Calculated properties

Formula, Symmetry, System, Method, Remark, Result, experiment
WSe2, "P-6m2, No. 187", strained +5.4% in shear between [11-20] and [1-100], r²SCAN+rVV10, -, direction-averaged hole mass mh (harmonic mean) 0.914 mₑ; elastic strain energy 15.03 meV atom⁻¹; shearing stress (τ) 4.155 GPa, "WSe2 (monolayer, P63/mmc): hole mass 0.45 m_e (monolayer, temperature dependence of Shubnikov-de Haas oscillation amplitude)"
InAl5SbAs5, "Pmm2, No. 25", -, PBEsol, -, direction-averaged hole mass mh (harmonic mean) 0.362 mₑ; Voigt–Reuss–Hill shear modulus 34.42 GPa; VRH Young's modulus 87.94 GPa; isotropic Poisson ratio (VRH) 0.278; calculated Vickers hardness (empirical relation) 5.197 GPa, -
MgZnSiO4, "Cm, No. 8", -, WC, -, direction-averaged hole mass mh (harmonic mean) 1.789 mₑ, -
B8 BaO, -, -, PBEsol, doubtful: two programs disagree under PBEsol, direction-averaged hole mass mh (harmonic mean) 0.768 mₑ, -
Ag2VPO6, "C2/m, No. 12", -, MS2, -, direction-averaged hole mass mh (harmonic mean) 3.412 mₑ, -
scheelite-type PbWO4, I41/a, -0.5% uniaxial strain along [001], r2SCAN, -, direction-averaged hole mass mh (harmonic mean) 1.410 mₑ; elastic strain energy 0.121 meV atom⁻¹; uniaxial stress (tension positive) -0.344 GPa, -
BaSiP2O8, "C2/m, No. 12", -, mTASK, doubtful, direction-averaged hole mass mh (harmonic mean) 1.997 mₑ, -
K2SiAsP, "Ima2, No. 46", -, r2SCAN, -, direction-averaged hole mass mh (harmonic mean) 0.931 mₑ, -
C2BrNO, "P-1, No. 2", same cell size and shape as C2ClNO, vdW-DF-C09, doubtful, direction-averaged hole mass mh (harmonic mean) 3.285 mₑ, -
MgAuCl3, "R-3, No. 148", -, r2SCAN, doubtful: it relaxed to a cell whose proportions differ from the given one's by over 8%, direction-averaged hole mass mh (harmonic mean) 7.827 mₑ, -
In2SeS, "P-6m2, No. 187", biaxially strained by +1% in the (0001) plane, r²SCAN+D3(BJ), -, direction-averaged hole mass mh (harmonic mean) 0.251 mₑ; elastic strain energy 1.542 meV atom⁻¹; mean in-plane stress σ∥ (positive = tensile) 0.891 GPa, -
YBiCu2Te4, "P2/m, No. 10", -, N12, -, direction-averaged hole mass mh (harmonic mean) 0.474 mₑ; optical transition energy (median) 2.784 eV, -
RbInP, C2/m, -, PBEsol, -, direction-averaged hole mass mh (harmonic mean) 0.487 mₑ; Voigt–Reuss–Hill shear modulus 19.42 GPa; VRH Young's modulus 47.53 GPa; isotropic Poisson ratio (VRH) 0.223; longitudinal sound speed in the polycrystalline material 3.463 km/s, -
Ga2SeTe2, Imm2, +0.75% uniaxial strain along [100], TASK, -, direction-averaged hole mass mh (harmonic mean) 0.759 mₑ, -
Hg2Be3Se3Te2, "Cm, No. 8", -, PBEsol, -, direction-averaged hole mass mh (harmonic mean) 0.358 mₑ, -
AgCrP2S6, "P2/c, No. 13", -2.4% uniaxial deformation along [001], r²SCAN+rVV10, not the ground state, direction-averaged hole mass mh (harmonic mean) 1.781 mₑ; largest single-site spin moment (m_max) 3.004 μ_B; elastic strain energy 3.946 meV atom⁻¹; uniaxial stress (tension positive) -2.619 GPa, -